Simulation summary

- orthorhombic MgNb2O6 (No. 65): PBEsol (remark: doubtful: it includes the strain energy of another functional's geometry) energy relative to the P-421m order 33.39 meV/atom
- rhombohedral TiCu (No. 166): PBE density of states within about 0.2 eV of the Fermi level 1.240 states/eV per atom
- GdPt4Ge12 (Im-3): PBE+U energy of formation -0.3 eV/atom
- orthorhombic In2Ga2SeTe3 (No. 42): PET-OMAD-S (machine-learned potential) lowest optical phonon at the zone centre (negative if imaginary) -29.93 cm⁻¹
- rhombohedral MoSeTe (No. 160), -1.2% (0001) biaxial strain: PBE+D3(BJ) (remark: without LO-TO splitting) top optical phonon 322 cm-1
- rhombohedral Mo2N (No. 166), shear strain of +2.25% between the [0001] and [1-100] directions: PET-OMAD-S (machine-learned potential) energy relative to the unstrained cell 3.565 meV/atom, shear stress 4.285 GPa
- Mg3P2 (Pn-3m): PBEsol energy of formation -0.5 eV/atom; vs expt.: Mg3P2 (Ia-3): formation enthalpy = -464.42 kJ/mol (298 K)
- Nb (Fm-3m): GFN1-xTB (tight binding) (remark: doubtful: the cell is unstable against strain in DFT) elastic constant C11 25.05 GPa, elastic constant C12 119.8 GPa, elastic constant C44 -40.63 GPa
- Pb2FeTaO6 (P4/mmm): r2SCAN (remark: not the ground state) density of states within about 0.2 eV of the Fermi level 0.097 states/eV per atom, spin polarisation near the Fermi level -55.29 %, largest spin moment on one atom 4.034 μB; vs expt.: Pb2FeTaO6 (alloy, R3m): ordered moment = 3.08 μB (for Fe, 10 K, neutron powder diffraction)
- SnRuAs2 (R3m): PBEsol density of states within about 0.2 eV of the Fermi level 0.601 states/eV per atom, mean Fermi velocity 4.740 10⁵ m/s
- Ta3W2C5 (R-3m): r2SCAN (remark: doubtful) density of states within about 0.2 eV of the Fermi level 0.315 states/eV per atom
- Mg6Zn2CN (P4/mmm): PET-OMat-S (machine-learned potential) (remark: without LO-TO splitting) top optical phonon 587 cm-1